Volume: theory against experiment

Ce2Co5B2 (P63/mmc)
- experiment: 12.58 Å³/atom (diffraction)
- calculated, r2SCAN: 12.15 Å³/atom

Sr2(CN2)Cl2 (C2/m)
- experiment: 20.98 Å³/atom (diffraction)
- calculated, r2SCAN: 21.2 Å³/atom
- calculated, PBE: 21.7 Å³/atom
- calculated, revPBE+D3(BJ): 21.4 Å³/atom
- calculated, r²SCAN+rVV10: 20.83 Å³/atom
- calculated, N12: 20.78 Å³/atom
- calculated, PET-OMat-S (machine-learned potential): 21.73 Å³/atom
- calculated, MACE-MPA-0 (machine-learned potential): 21.62 Å³/atom
- calculated, PBEsol: 20.66 Å³/atom

Cs2Sb (Pnma)
- experiment: 46.27 Å³/atom (diffraction)
- calculated, r2SCAN: 49.53 Å³/atom
- calculated, vdW-DF-cx: 46.07 Å³/atom
- calculated, LDA: 43.48 Å³/atom
- calculated, HSE06: 49.93 Å³/atom
- calculated, SCAN: 49.08 Å³/atom
- calculated, HSEsol: 46.87 Å³/atom
- calculated, PBEsol: 46.47 Å³/atom
- calculated, PBE0: 49.81 Å³/atom

beta-AgAlO2
- experiment: 12.73 Å³/atom (diffraction)
- calculated, LDA: 12.05 Å³/atom
- calculated, AM05: 12.69 Å³/atom
- calculated, PBE: 13.17 Å³/atom
- calculated, r²SCAN+D3(BJ)-ATM: 12.62 Å³/atom
- calculated, HSE06: 12.84 Å³/atom
- calculated, PBEsol+D3(BJ): 12.28 Å³/atom
- calculated, PET-OMAD-S+D3(BJ) (machine-learned potential): 12.26 Å³/atom
- calculated, PBEsol: 12.56 Å³/atom